DFT results

CuGa2Te4 [Fmm2, No. 42] by DFT-PBEsol -> theoretical band gap Eg 0.00 eV
Bi2OS2 [P4/nmm] by HISS -> theoretical band gap Eg 1.45 eV; vs experiment: band gap = 0.99 eV (tetragonal layered, CeOBiS2 type, powder, diffuse reflectance)
C6H10Cl4N4Ni [P-1, No. 2] by r²SCAN+D3(BJ) -> theoretical band gap Eg 1.28 eV
Sc4RuNi [I422, No. 97], at 4 GPa by DFT-HSE06 -> theoretical band gap Eg 0.00 eV
BaAuP [P-6m2, No. 187], +0.5% uniaxial strain along [0001] by DFT-r2SCAN -> theoretical band gap Eg 0.00 eV
Cs2SnCl2At2 [I4/mmm, No. 139], at 2 GPa by DFT-r2SCAN -> theoretical band gap Eg 1.48 eV
Mo3Se3S2Te [Cm, No. 8] by HSE06+D3(BJ) -> theoretical band gap Eg 1.15 eV
La10Ag8ZnPt [I4/mmm, No. 139] by DFT-PBEsol -> theoretical band gap Eg 0.00 eV
GeAs2Te4 [R-3m, No. 166], -1% uniaxial strain along [11-20] by EV93 (remark: doubtful: the gap is so narrow that the bands may be crossed or inverted) -> theoretical band gap Eg 0.13 eV
InAlN2 [Pca2_1, No. 29], on the lattice of GaAlN2 by PBE0 -> theoretical band gap Eg 4.24 eV; vs experiment: Al0.5In0.5N (alloy, wurtzite, P63mc): optical gap = 2.56 eV (film, sputtered on sapphire, degenerate n-type 10^20-10^21 cm-3, Burstein-Moss shifted)
CdZnSnO4 [Pmma, No. 51] by optB88-vdW -> theoretical band gap Eg 0.45 eV
HP1-SiS2, -3.6% uniaxial strain along [001] by PBEsol0 -> theoretical band gap Eg 5.00 eV
MgCd2Zn3Te6 [Cm], -2.25% biaxial strain in the (010) plane by evGW0@r²SCAN -> theoretical band gap Eg 2.16 eV
BaSrCa4P2Bi2 [I4mm, No. 107] by HSEsol -> theoretical band gap Eg 1.54 eV
Mg2PdAl [P4/mmm, No. 123], -1.2% uniaxial strain along [100] by LAK -> theoretical band gap Eg 0.00 eV
Ti7In4 [R-3m, No. 166] by EV93 -> theoretical band gap Eg 0.00 eV